First-principles data

According to r2SCAN+D3(BJ), I₆VZr in #162 (at 2 GPa) (remark: not the ground state) has a largest spin moment on one atom of 2.608 μB.
At the GGA-PBEsol level, BeMnO₄Zn₂ in #121 (-1.6% uniaxial strain along [110]) shows a largest spin moment on one atom of 4.009 μB, an energy relative to the unstrained cell of 1.174 meV/atom and a uniaxial stress, positive in tension of -2.213 GPa.
According to HISS, CoSnCl5F in P1 (at 2 GPa) has a largest spin moment on one atom of 2.705 μB.
According to DFT-LDA, Ba₂LaO₆Ru in #148 (-0.75% biaxial strain in the (0001) plane) (remark: not the ground state) has a largest spin moment on one atom of 1.840 μB. Experiment gives unstrained Ba2LaO6Ru (P-1) an ordered moment of 1.96 μB (powder, for Ru, neutron diffraction).
At the PBEsol+U level, Ruddlesden-Popper Fe₂O₆Sr₃ in #139 (remark: not the ground state) shows a largest spin moment on one atom of 4.311 μB.
According to HSE, AlNiO₆Pr₂ in #148 (remark: doubtful: the run may have ended in a false, metastable or unconverged electronic or spin state) has a largest spin moment on one atom of 1.681 μB.
According to r2SCAN+rVV10, CoI₆Sn₂ in #12 (on the lattice of CoPb2I6) has a largest spin moment on one atom of 2.542 μB.
At the DFT-LDA level, molybdenum trifluoride in #167 (remark: not the ground state; doubtful: it relaxed to a cell whose proportions differ from the given one's by over 8%) shows a largest spin moment on one atom of 2.467 μB. Experiment gives it an ordered moment of 3 μB (rhombohedral VF3 type, for Mo, approximate, neutron diffraction).
According to r2SCAN0, VZnBr4 in C2/m (remark: not the ground state) has a largest spin moment on one atom of 2.721 μB.
According to r²SCAN, CsNaMoCl6 in P312 (+1.2% biaxial strain in the (0001) plane) has a largest spin moment on one atom of 1.521 μB, an energy relative to the unstrained cell of 0.575 meV/atom and a mean in-plane stress, positive in tension of 0.223 GPa.
At the GGA-PBEsol level, K₃Pr₂S₆Y in #12 shows a largest spin moment on one atom of 1.973 μB and an energy of mixing from KPrS2 and KYS2 in the R-3m structure of 5.336 meV/atom.
According to HSE, F₆NiZr in #148 has a largest spin moment on one atom of 1.814 μB.
According to SCAN0, BaSrLaRuO6 in R3 (+3% uniaxial strain along [11-20]) (remark: not the ground state) has a largest spin moment on one atom of 2.245 μB.
According to r²SCAN, TiV2MoO6 in R3 (+2.4% biaxial strain in the (11-20) plane) (remark: doubtful) has a largest spin moment on one atom of 1.726 μB and a mean in-plane stress, positive in tension of 6.936 GPa.
According to TASK, InMn₂O₆Sb in #146 (remark: not the ground state) has a largest spin moment on one atom of 4.625 μB. As measured, InMn2O6Sb (alloy, R3) has an ordered moment of 3.2 μB (for Mn, 2 K, neutron powder diffraction).
At the PBEsol+SOC level, CdI2-type vanadium diiodide shows a largest spin moment on one atom of 2.640 μB and a largest orbital moment on one atom, in size of 0.024 μB.
At the AM05 level, BaCrO₆SrTa in #216 (remark: not the ground state) shows a largest spin moment on one atom of 2.584 μB.
According to GGA-PBEsol, La2Mn2O3Te2 in I4/mmm (-2.4% biaxial strain in the (100) plane, other dimensions held) has a largest spin moment on one atom of 3.634 μB, an energy relative to the unstrained cell of 11.96 meV/atom and a mean in-plane stress, positive in tension of -4.533 GPa.
At the HSE level, paramontroseite VO2 in Pnma (-1% biaxial strain in the (001) plane) shows a largest spin moment on one atom of 0.885 μB, an energy relative to the unstrained cell of 1.751 meV/atom and a mean in-plane stress, positive in tension of -2.558 GPa.
At the r²SCAN level, Sc2NbVO7 in Cm shows a largest spin moment on one atom of 1.460 μB.
According to HSE, Hg2Mn3S2Te3 in R3m (remark: not the ground state) has a largest spin moment on one atom of 4.634 μB.
At the HSE level, stannite copper manganese tin sulfide (+0.5% biaxial strain in the (110) plane) shows a largest spin moment on one atom of 4.470 μB, an energy relative to the unstrained cell of 0.377 meV/atom and a mean in-plane stress, positive in tension of 0.586 GPa. Experimentally, unstrained Cu2MnSnS4 (I-42m) has an ordered moment of 4.28 μB (single crystal, for Mn, 2 K, single-crystal neutron diffraction).
According to HSE, CoO₃Sr₂ in #71 has a largest spin moment on one atom of 0.950 μB.
According to r2SCAN+rVV10, Ag₄Ru in #166 (on the lattice of RuPt4) (remark: doubtful) has a largest spin moment on one atom of 1.238 μB.